First-principles data

Al4B3P7 [Imm2, #44]; DFT (PBEsol); cell volume per atom 16.2 A^3/atom
COTe [R3m, #160], +2% [11-20] uniaxial strain; r2SCAN+D3(BJ); cell volume per atom 27.8 A^3/atom
CaSr5O6 [C2/m, #12], -2% (010) biaxial strain; HSE06 hybrid DFT; cell volume per atom 16.2 A^3/atom
ErPb2SbO6 [Fm-3m, #225]; mBEEF; cell volume per atom 14.4 A^3/atom
Cd3Mg5Te8 [R3m]; r2SCAN meta-GGA; cell volume per atom 34.3 A^3/atom
Rb3K2LiP2 [R-3m]; HSE06 hybrid DFT; cell volume per atom 32.4 A^3/atom
V8TaZr3 [R3m, #160]; SevenNet-0 (machine-learned potential); cell volume per atom 16.2 A^3/atom
C6H3F3 [C2/c, #15], P = 6 GPa; r2SCAN+D3(BJ); cell volume per atom 8.4 A^3/atom; vs lab value: C6H3F3 (C2/c) at ambient pressure: volume = 11.65 Å³/atom (233 K, diffraction)
CuRbF6 [R-3m, #166]; r2SCAN meta-GGA; cell volume per atom 14.9 A^3/atom
BaCrO4 (barium chromate(VI)) [I4_1/a, #88]; r2SCAN meta-GGA; cell volume per atom 15.7 A^3/atom; vs lab value: BaCrO4 (Pnma): volume = 15.38 Å³/atom (diffraction)
Al3Cr [I4/mmm, #139], +1% [001] uniaxial strain; MACE-MPA-0 (machine-learned potential) (remark: not the ground state); cell volume per atom 14.6 A^3/atom
In2ScTe4 [R-3m, #166]; r2SCAN+D3(BJ); cell volume per atom 34.0 A^3/atom
HfMg2GeO6 [R3, #146], R3-type order, 46% pairs of dissimilar atoms; MACE-MPA-0 (machine-learned potential); cell volume per atom 10.9 A^3/atom
GaIr4Sc5 [P4/mmm, #123]; r2SCAN meta-GGA; cell volume per atom 17.0 A^3/atom
Ni3Ti [Pmmn, #59]; DFT (PBEsol); cell volume per atom 11.3 A^3/atom; vs lab value: Ni3Ti (P63/mmc): volume = 11.67 Å³/atom (diffraction)
CO2 [P42/mnm]; SCAN+rVV10; cell volume per atom 12.9 A^3/atom; vs lab value: CO2 (Pa-3): volume = 14.82 Å³/atom (150 K, diffraction)
RuCoSb2 [P2_1/m, #11]; r2SCAN meta-GGA; cell volume per atom 17.5 A^3/atom
Au (gold) [R-3m, #166]; OFR2; cell volume per atom 17.2 A^3/atom; vs lab value: Au (Fm-3m): volume = 16.88 Å³/atom (293 K, diffraction)
CuPd2Pt3 [P-3m1, #164]; DFT-LDA; cell volume per atom 14.0 A^3/atom
CrW3O12 [Cm, #8]; r2SCAN meta-GGA; cell volume per atom 13.7 A^3/atom
Ir3Pd5 [P4/mmm]; r2SCAN-L; cell volume per atom 14.9 A^3/atom
Al2FeSn4O [P-3m1, #164]; GAM (remark: doubtful); cell volume per atom 18.8 A^3/atom
AlBNAs [P3m1, #156]; r2SCAN+rVV10; cell volume per atom 12.3 A^3/atom
AlPt6Mg5 [Immm, #71]; r2SCAN meta-GGA; cell volume per atom 15.2 A^3/atom